Calculated properties

At the PBEsol level, the (112̄0) facet of IrCo₄Ni₂ (R3m) (5.1 Å film) shows a near-Fermi-level density of states (DOS, window half-width ≈ 0.2 eV) of 1.355 states/eV per atom, a spin polarization around the Fermi energy of -50.47 % and a largest atomic spin magnetic moment of 1.920 Bohr magnetons.
According to rev-vdW-DF2, diplatinum silicide (Pt₂Si) (P31m) has a near-Fermi-level density of states (DOS, window half-width ≈ 0.4 eV) of 0.219 states/eV per atom.
According to HSEsol, CsRbCa₂H₆ (Fm3̄m) has a directionally averaged hole effective mass (harmonic mean) of 1.001 mₑ, a Hill-averaged shear modulus GH of 21.25 GPa, a Young's modulus (Voigt–Reuss–Hill average) of 50.19 GPa, a ΔE_mix vs. Pm3̄m RbCaH₃ and Pm3̄m CsCaH₃ of 0.816 meV atom⁻¹, a polycrystalline Poisson's ratio ν (Hill average) of 0.181 and a polycrystalline P-wave velocity of 4.457 km/s.
Experimentally, undoped TlBr (Pm-3m) has a band gap of 2.68 eV. At the HSE06 level, a neutral vacancy on the bromine sublattice in thallium(I) bromide (TlBr) (Cmcm) (24-atom cell) shows a calculated largest energy gap near the Fermi level of 1.907 eV, a calculated energy of the lowest unoccupied state relative to the highest occupied state of 0.168 eV, a total magnetic moment per cell of 1 Bohr magnetons and a largest atomic spin magnetic moment of 0.094 Bohr magnetons.
According to SCAN+rVV10, MgV₂Cl₆ (C2/m) (remark: not the ground state) has a net spin moment of 0.67 Bohr magnetons per atom.
According to revTPSS, SrAg2SeTe (P3m1) has a calculated min. direct gap of 0.420 eV.
According to PBEsol, the (110) surface of CrAs2 (Cmc21) (8.8 Å film) (remark: doubtful) has a net spin moment of 0.24 Bohr magnetons per atom.
At the optB88-vdW level, a neutral Pt-on-Bi antisite (site 2 of 2) in PtPd12Bi3 (P4/mmm) (32-atom cell) shows a near-Fermi-level density of states (DOS, window half-width ≈ 0.4 eV) of 0.956 states/eV per atom.